Calculated properties

formula & space group & case & method & remark & result & experiment \\
\hline
ZrTiN2 & P-6m2 & - & TPSS & - & cell volume per atom 10.9 Å³/atom & - \\
ZrTi2N3 & P-3m1 & P3m1 order with 33% unlike pairs & PBEsol & - & density of states N(E) averaged over approximately E$_F$ ± 0.4 eV 0.368 states/eV per atom; energy relative to the P$\bar{3}$m1 ordering with 33% unlike pairs 0.001 meV atom⁻¹ & - \\
HfSiO$_4$ (hafnium(IV) silicate) & Cmmm, #65 & - & PBEsol & without LO-TO splitting & maximum zone-center phonon frequency (no LO-TO splitting) 853 cm⁻¹ & HfSiO4 (I41/amd): highest zone-centre phonon = 1022 cm⁻¹ (powder, Raman spectroscopy) \\
CsGeBrCl2 & P4/mmm & on the lattice of CsSnBrCl2 & PBEsol & - & harmonic average of the effective mass of holes over crystal directions 0.143 mₑ & - \\